Computed values

Within SCAN+rVV10, substitutional Re on the Si site in tetragonal yttrium disilicide (substitution level 1/20) (remark: doubtful: it includes the strain energy of another functional's geometry) is found to have a substitution energy of -0.3 eV.
Within DFT (r2SCAN), the (010) surface plane of Au₆Ag₅Ge in C2/m, No. 12 (thickness t = 13.0 Å) is found to have a surface energy of 1.0 J/m².
Mn substituting for Cr in Ti2Cr2AlC3 in P63/mmc (25% Mn) was studied in hybrid DFT (HSE06), where its density of states within about 0.4 eV of the Fermi level equals 0.166 states/eV per atom, its spin polarisation near the Fermi level equals -3.56 %, its net spin moment of the cell equals 9.514 μB and its largest spin moment on one atom equals 2.724 μB.
Within DFT-PBEsol, ordered CdSe₀.₂₅Te₀.₂₅S₀.₅ in Amm2, No. 38 is found to have an energy of formation of -0.5 eV per atom.
Within DFT-PBEsol, substitutional Nb on the Al site in copper aluminate spinel (substitution level 1/8) is found to have a lattice constant a of 8.177 Å, a mean distance from the doped site to its 6 nearest neighbours of 2.002 Å and a change in volume per atom of 3.622 %.
Within hybrid DFT (HSE06), In₅NP₂Sb₂ in R3m, No. 160 is found to have a density of states within about 0.2 eV of the Fermi level of 0.080 states/eV per atom.
Experimentally, RbZn2BO3Br2 (R32) has a = 4.982, c = 29.2 Å (single crystal, 293 K, single-crystal X-ray diffraction). Within DFT (r2SCAN), RbZn₂BO₃Br₂ in R32, No. 155 is found to have a lattice constant a of 4.986 Å and a lattice constant c of 29.46 Å.
Within HISS, the (100) surface plane of Ti₂RuB₂ in P4/mbm, No. 127 (thickness t = 11.6 Å) is found to have a computed band gap of 0.0 eV.
The (0001) surface plane of PtCu₃ in P6₃/mmc, No. 194 (thickness t = 8.4 Å) was studied in BLYP, where its work function equals 4.8 eV.
Within PBEsol+DMFT, L12 Ni₃In is found to have a largest lasting moment of a d shell in the paramagnet of 0.198 μB and a largest instantaneous moment of a d shell of 1.000 μB.
Within r2SCAN+SOC, a neutral N self-interstitial in LaZrN₂ in R3̄m, No. 166 (supercell of 28 atoms) is found to have a density of states within about 0.4 eV of the Fermi level of 0.237 states/eV per atom.
Within MACE-MPA-0 (machine-learned potential), substitutional W on the Mo site in VMoSb₄ in Cm, No. 8 (substitution level 1/6) is found to have a substitution energy of 0.6 eV.
ordered Mg₀.₂Cd₀.₈Se₀.₄Te₀.₆ in Cm, No. 8 was studied in DFT-PBEsol, where its volume equals 31 Å³ per atom.
Au₂SnSb in R3m, No. 160 was studied in hybrid DFT (HSE06), where its density of states within about 0.2 eV of the Fermi level equals 0.389 states/eV per atom and its mean Fermi velocity equals 11.02 10⁵ m/s.
Within WC, the (10-10) surface of Mg3Y3PtPd2 in P-62m (12.6 Å film) is found to have a work function of 2.5 eV.
Within DFT-PBEsol, a neutral P vacancy defect (site 3 of 4) in In₃Al₃P₄As₂ in P3m1, No. 156 (supercell of 36 atoms) (remark: doubtful: the moment doesn't fit the electron count, so bands are partly filled on this k-mesh) is found to have a net spin moment of the cell of 0.875 μB and a largest spin moment on one atom of 0.068 μB.
Within optPBE-vdW, the (0001) surface plane of Mn₂Ga₂Sn in P3̄m1, No. 164 (thickness t = 5.0 Å) is found to have a surface energy of 1.2 J/m².
Within HISS, Mg9La16Y2 in C2/m (close pair) (remark: doubtful: it includes the strain energy of another functional's geometry) is found to have an interaction energy of the pair (negative for attraction) of 0.012 eV.
Within hybrid DFT (HSE06), a neutral Na antisite on the Pd site in a sheet of sodium hexachloropalladate(IV) (Na₂PdCl₆) (supercell of 36 atoms) is found to have an ionization potential of 8.1 eV.
Sc₆ZnIn in P4/mmm, No. 123 was studied in DFT-PBEsol, where its density of states within about 0.4 eV of the Fermi level equals 1.366 states/eV per atom.
Within DFT (r2SCAN), substitutional Au on the Ti site in tetragonal strontium titanate (substitution level 1/8) is found to have a lattice constant a of 5.545 Å, a lattice constant c of 7.855 Å, a mean distance from the doped site to its 6 nearest neighbours of 2.043 Å and a change in volume per atom of 1.347 %.
Within hybrid DFT (HSE06), a neutral Zr-on-Ga antisite in Zr4CuGa in I422 (24-atom cell, from the pure elements) (remark: doubtful: it includes the strain energy of another functional's geometry) is found to have a defect formation energy of 2.5 eV.
Within PET-OMAD-S (machine-learned potential), Rh₃Zn₂Sb in P3̄m1, No. 164 is found to have a volume of 14 Å³ per atom.
A neutral P vacancy defect in Ba₄GeP in Fddd, No. 70 (supercell of 24 atoms) was studied in DFT-PBEsol, where its mean outward shift of the defect site's first shell of neighbours equals 0.138 Å and its largest shift of a host atom equals 0.145 Å.
La₆RhCo₂ in P3̄1m, No. 162 was studied in hybrid DFT (HSE06), where its density of states within about 0.2 eV of the Fermi level equals 0.726 states/eV per atom.
Within r2SCAN+rVV10, the (100) surface plane of ordered Ga₀.₂Al₀.₈P₀.₄As₀.₆ in I4̄m2, No. 119 (thickness t = 4.0 Å) (remark: doubtful: it includes the strain energy of another functional's geometry) is found to have a surface energy of 0.8 J/m².
Within DFT-PBEsol, a neutral N interstitial in ordered LaPt₂Ge₀.₅Si₁.₅ in P4̄m2, No. 115 (supercell of 30 atoms) is found to have a density of states within about 0.4 eV of the Fermi level of 0.419 states/eV per atom.
Within hybrid DFT (HSE06), the (110) surface plane of Ag₄Al in I4/m, No. 87 (thickness t = 4.5 Å) is found to have a computed band gap of 0.0 eV.
Within DFT (LDA), Hf₂ZrSnSe₈ in P3m1, No. 156 is found to have a computed widest gap near the Fermi level of 0.254 eV and a computed gap between filled and empty levels of 0.254 eV.
A neutral Al antisite on the Ni site (next to 8 Al) in IrNi₃CuAl₅ in P4mm, No. 99 (40-atom supercell, referenced to the pure elements) was studied in r2SCAN+rVV10, where its defect formation energy equals 1.6 eV.
Sn substituting for Ga in MnGaGe in P4/nmm (1 in 8) was studied in DFT-PBEsol, where its density of states within about 0.4 eV of the Fermi level equals 0.604 states/eV per atom, its spin polarisation near the Fermi level equals -43.43 % and its largest spin moment on one atom equals 1.795 μB.
Substitutional vanadium on the Pd site in B20 PdAl (12.5% V doping) was studied in PBEsol+DMFT, where its largest lasting moment of a d shell in the paramagnet equals 3.075 μB and its largest instantaneous moment of a d shell equals 3.338 μB.